{"compound": "GeSi3", "space_group": "P3m1", "system": "(11-20) surface, 7.8 Å film, hydrogen-capped", "method": "MACE-MPA-0 (machine-learned potential)", "surface energy relative to the bulk and H2 molecules [J/m²]": 0.086}
{"compound": "InGaSe2", "space_group": "P63mc", "method": "HSE06@PBE", "calculated band gap [eV]": 1.1}
{"compound": "WSSe", "space_group": "P-3m1", "system": "2D form, 1 layer thick", "method": "DFT-LDA", "remark": "doubtful", "ionization potential [eV]": 6.0}
{"compound": "ordered Si1.5Ge0.5C", "space_group": "Cc", "system": "(0 1 0) face, slab thickness = 10.1 Å", "method": "PBE+D3(BJ)", "remark": "doubtful: it includes the strain energy of another functional's geometry", "surface energy [J/m²]": 1.7}
{"compound": "gamma-TiCu", "experiment": "formation enthalpy = -22.25 kJ/mol (calorimetry)", "method": "r²SCAN", "energy of formation [eV per atom]": -0.2}
{"compound": "In2AlGaO6", "space_group": "R3", "system": "neutral Ga(In) (site 1 of 2), supercell of 40 atoms", "method": "LAK", "calculated widest gap near the Fermi level [eV]": 2.678, "calculated gap between filled and empty levels [eV]": 2.678}
{"compound": "BiSbSeTe2", "space_group": "C2/m", "method": "PET-OMat-S+D3(BJ) (machine-learned potential)", "shear modulus (Hill average) [GPa]": 17.86, "Young's modulus (Hill average) [GPa]": 45.84}
{"compound": "B3As2Sb", "space_group": "P3m1", "system": "(11-20) surface, 7.0 Å film", "method": "GGA-PBEsol", "electron affinity [eV]": 4.8}
{"compound": "Ruddlesden-Popper Ba2SnO4", "space_group": "I4/mmm", "system": "(0 0 1) face, slab thickness = 6.6 Å", "method": "DFT-LDA", "ionization potential [eV]": 4.0}
{"compound": "ordered Mo0.5W0.5S2", "space_group": "P-6m2", "system": "Sb(Mo), 1 out of 4", "method": "PBE+D3(BJ)", "substitution energy [eV]": 5.4}
{"compound": "Y2InCu", "space_group": "P4/mmm", "system": "neutral v(Cu), 32-atom supercell, referenced to the pure elements", "method": "r2SCAN+SOC", "remark": "doubtful: it includes the strain energy of another functional's geometry", "defect formation energy [eV]": 0.7}
{"compound": "skippenite (Bi2Se2Te)", "system": "2D form, number of layers: 2", "experiment": "bulk Bi2Se2Te (alloy, R-3m): band gap = 0.25 eV (ARPES at 10-80 K)", "method": "DFT-LDA", "calculated smallest direct gap [eV]": 0.637}
{"compound": "GeSb2Se2Te2", "space_group": "R3m", "system": "2D form, number of layers: 2", "method": "rVV10", "remark": "doubtful", "work function [eV]": 5.9}
{"compound": "AlBN2", "system": "(010)-oriented film, roughly 10 angstroms thick, using the ordered phase's crystallographic axes", "method": "GGA-PBE", "ionization potential [eV]": 5.2}
{"compound": "wurtzite GaAs", "system": "Fe(Ga), dopant: Fe, 25%", "method": "GGA-PBEsol", "remark": "doubtful", "lattice constant a [Å]": 3.942, "lattice constant c [Å]": 6.520, "mean distance from the doped site to its 4 nearest neighbours [Å]": 2.365}
{"compound": "Al4P2AsSb", "space_group": "R3m", "system": "(11-20) face, slab thickness = 6.0 Å", "method": "HSEsol", "remark": "doubtful: the step to a band edge, which was taken from another method's bands, may not hold here", "ionization potential [eV]": 5.6}
{"compound": "MoCo2B4", "space_group": "Immm", "system": "(1 0 0) face, slab thickness = 4.5 Å", "method": "GGA-PBE", "density of states within about 0.2 eV of the Fermi level [states/eV per atom]": 0.674, "spin polarisation near the Fermi level [%]": -21.82, "largest spin moment on one atom [μB]": 0.710}
{"compound": "LiAg2", "space_group": "P-3m1", "system": "(0001) face, slab thickness = 6.9 Å", "method": "PET-OMat-S (machine-learned potential)", "surface energy [J/m²]": 0.5}
{"compound": "ordered InSb0.25As0.75", "space_group": "P-43m", "method": "GGA-PBEsol", "lattice constant a [Å]": 6.184}
{"compound": "Cd3SSe2", "space_group": "Cm", "system": "neutral v(Cd) (site 1 of 6), 36-atom supercell, referenced to the pure elements", "method": "vdW-DF", "remark": "doubtful: it includes the strain energy of another functional's geometry", "defect formation energy [eV]": 2.8}
{"compound": "TaAs", "space_group": "I41md", "system": "(1 0 0) face, slab thickness = 8.7 Å", "method": "GGA-PBEsol", "work function [eV]": 4.8}
{"compound": "GaAl3B2N6", "space_group": "Cm", "system": "neutral v(Al) (site 2 of 3), supercell of 36 atoms", "method": "PW91", "net spin moment of the cell [μB]": 3, "largest spin moment on one atom [μB]": 0.271}
{"compound": "Mg2AgAu", "space_group": "P4/mmm", "method": "WC", "remark": "doubtful: it includes the strain energy of another functional's geometry", "energy of mixing from MgAu and MgAg in the Pm-3m structure [meV/atom]": -5.930}
{"compound": "Sc4AlInN6", "space_group": "C2/m", "system": "(010) surface, 14.0 Å film", "method": "r²SCAN", "ionization potential [eV]": 3.5}
{"compound": "MgZnRh4O8", "space_group": "F-43m", "method": "LDA (VWN)", "remark": "doubtful: it includes the strain energy of another functional's geometry", "energy of mixing from ZnRh2O4 and MgRh2O4 in the Fd-3m structure [meV/atom]": -1.795}
{"compound": "In2GaPAs2", "space_group": "Imm2", "method": "GGA-PBE", "volume [Å³ per atom]": 26}
{"compound": "normal spinel Mg2SnO4", "space_group": "Fd-3m", "method": "DFT-LDA", "calculated band gap [eV]": 2.4}
{"compound": "β-InSe", "space_group": "P63/mmc", "system": "2D form, 1 layer thick", "experiment": "InSe (P63/mmc): band gap = 1.34 eV (as the energy of the lowest free exciton, at 17 K, by optical absorption, on a single crystal)", "method": "r2SCAN+rVV10", "calculated smallest direct gap [eV]": 2.071}
{"compound": "CrPS4", "space_group": "C2/m", "system": "neutral P(Cr), supercell of 36 atoms", "method": "DFT-LDA", "net spin moment of the cell [μB]": 15, "largest spin moment on one atom [μB]": 3.151}
{"compound": "alpha-PbO", "space_group": "P4/nmm", "system": "sheet, 3 layers", "method": "GGA-PBEsol", "ionization potential [eV]": 4.2}
{"compound": "ordered Hg0.5Zn0.5S", "space_group": "R3m", "method": "r²SCAN", "energy of formation [eV per atom]": -0.5}
{"compound": "ZnO", "space_group": "P63mc", "system": "Cu(Zn) (site 1 of 2), dopant: Cu, 6.25%", "method": "GGA-PBE", "net spin moment of the cell [μB]": 1, "largest spin moment on one atom [μB]": 0.566}